Simulation summary

r2SCAN+U predicts that Ge2VO6 (space group P42/mnm) has a ρ of 5.69 g/cm^3 and a signed distance to the hull of all other phases (positive above) of -5 meV per atom.
r2SCAN predicts that the cesium silver tantalum telluride Cs2AgTaTe4 (space group Fddd) has a ρ of 5.21 g/cm^3, a signed distance to the hull of all other phases (positive above) of -18 meV per atom and a cohesive energy of the solid of 3.49 eV atom⁻¹.
r2SCAN predicts that the strontium aluminum silicide SrAlSi (space group P-6m2) has a bulk modulus B of 56 GPa.
r2SCAN+rVV10 predicts that the potassium zinc tin arsenide K2Zn7Sn2As8 (space group P42/nmc) has a V/N of 23.1 Å³ per atom.
r2SCAN predicts that a (1 1 -1) slab of Ta29AsN50 (space group Cm) (remark: may be polar) has a specific surface energy of 1.75 J m-2.
r2SCAN+D4 predicts that Al2BiO3F3 (space group P63cm) has an enthalpy of formation of -3.06 eV atom⁻¹.
HSE06 predicts that ThCo2Nd2SrO8 (space group P4/mmm) (remark: 4f levels left out) has a calculated bandgap energy of 2.86 eV.
r2SCAN gives a (0001) slab of intermetallic LiSn3 (space group R-3m) (remark: on (0001), N next to Li, H to Li and Sn) a DFT-r2SCAN reaction barrier for NH3 dissociation starting from the free molecule and clean surface of 0.38 eV, a DFT-r2SCAN reaction barrier for NH3 dissociation from the adsorbed molecular precursor of 1.15 eV and a transition-state energy ETS for dissociative adsorption of NH3 (r²SCAN) of 0.38 eV.
When InBr (Cmcm) is measured, the smallest direct gap is 2.33 eV (2 K, polarised reflection), the band gap is 2.13 eV (an indirect exciton gap, at 2 K, by wavelength-modulated absorption, on a single crystal) and the density is 4.96 g/cm³ (orthorhombic, 298 K). HSE06+D3 gives indium monobromide (InBr) (space group Cmcm) a calculated lowest direct bandgap of 1.61 eV, a bandgap calculated with spin–orbit coupling (SOC) of 1.21 eV, a ρ of 5.27 g/cm^3 and a signed distance to the hull of all other phases (positive above) of -1 meV per atom.
the study of adsorption in HSE06+D4 (starting from r2SCAN+rVV10's structures) gives a (1 0 1) slab of rubidium platinum telluride Rb6PtTe2 (space group Immm) (slab: large) an E_ads(H) from HSE06+D4 of -0.31 eV.
r2SCAN gives LiCuMgSnS4 (space group Pc) an elastic shear modulus of 21 GPa and a Young's modulus of 56 GPa.
r2SCAN predicts that intermetallic HfMnCo4 (space group F-43m) has an enthalpy of formation of -0.26 eV atom⁻¹.
r2SCAN gives the scandium tungsten oxide Sc2WO6 (space group P2/c) a high-frequency dielectric constant ε∞ (r2SCAN) of 5.16.
HSE06 gives the sodium lithium bismuth oxide NaLiBi2O6 (space group R3) an enthalpy of formation of -1.11 eV atom⁻¹.
r2SCAN+rVV10 gives AlKSi2S6 (space group I4/mcm) a surface energy weighted by Wulff facet area fractions of 0.24 J m-2, a largest {hkl} Wulff area fraction of 66 %, a particle flatness (Wulff model) of 1, an elongation of the equilibrium morphology of 4.95, an equilibrium morphology sphericity of 0.70 and a formation energy at a particle size of 5 nm of -1.018 eV atom⁻¹.
r2SCAN predicts that Zr2O3Se (space group P21) has a ρ of 5.71 g/cm^3, a signed distance to the hull of all other phases (positive above) of 138 meV per atom and a cohesive energy of the solid of 6.80 eV atom⁻¹.